Simulation summary

Calculations on vanadium niobium oxide (VNbO₄) [Cmmm] with DFT (PBEsol) yield a DOS within ~0.2 eV of EF of 0.564 states/eV per atom and a DOS spin polarization near EF of 82.44 %.
With CHGNet 0.3.0 (machine-learned potential), we obtain for CoVO4 [Cmmm] (-0.5% biaxial strain in the (010) plane) an average volume per atom of 9.8 Å3/atom.
Calculations on NaCl-type LiH with rev-vdW-DF2 yield an average volume per atom of 8.0 Å3/atom. When it is measured, the volume is 8.45 Å³/atom (diffraction).
Calculations on Pt₂Ni₂SiGe₃ [Pm] (+3% (001) biaxial strain, out-of-plane dimension fixed) with DFT (PBEsol) yield a DOS within ~0.2 eV of EF of 0.343 states/eV per atom, a strain energy Es of 27.79 meV per atom and a ⟨σ∥⟩ (tension positive) of 9.731 GPa.
Calculations on HfZrGe₂O₈ [I-4] (-2% (001) biaxial strain) with DFT (r2SCAN) yield a lattice parameter a of 4.765 angstrom, a unit-cell parameter c of 10.73 angstrom, a calculated density of 7.404 g/cm^3, a mean nearest-neighbor separation of 1.816 angstrom, a shortest Ge nearest-neighbour distance of 1.760 angstrom and a first-shell Ge bond distance (max.) of 1.760 angstrom.
With DFT (PBEsol), we obtain for anti-Ruddlesden–Popper Ba4As2O [I4/mmm] (+2.4% biaxial strain in the (100) plane) an average volume per atom of 33.7 Å3/atom.
Calculations on Sc3AlN4 [Pmmm] with r²SCAN+rVV10 yield a Debye temperature derived from elastic moduli of 945.5 K.
Calculations on aluminum selenide (Al₆Se₇) [P2₁/m] (in the In₆Se₇ lattice) with DFT (PBE) yield a directionally averaged hole effective mass (harmonic mean) of 0.957 m0.
Calculations on CdSnSiGeO7 [P1] (+2% biaxial strain in the (001) plane) with DFT (PBE) yield a strain energy Es of 5.934 meV per atom and a ⟨σ∥⟩ (tension positive) of 3.764 GPa.
With HSE06@PBE, we obtain for indium gallium nitride (InGa₂N₃) [Cm] (under uniaxial strain of -3% in the [010] direction) a calculated minimum direct band gap of 1.664 eV.
Calculations on CoAl₇ intermetallic [P2/m] (-1.5% (001) biaxial strain) with DFT (PBEsol) yield a DOS within ~0.2 eV of EF of 0.464 states/eV per atom, a strain energy Es of 3.514 meV per atom and a ⟨σ∥⟩ (tension positive) of -2.655 GPa.
Calculations on w-BN (-3% (0001) biaxial strain) with DFT (PBEsol) yield a total (electronic + ionic) dielectric constant of 6.5. In the lab, unstrained BN (phase not stated) shows a static permittivity of 4 (ceramic, 298 to 373 K, at 10 MHz).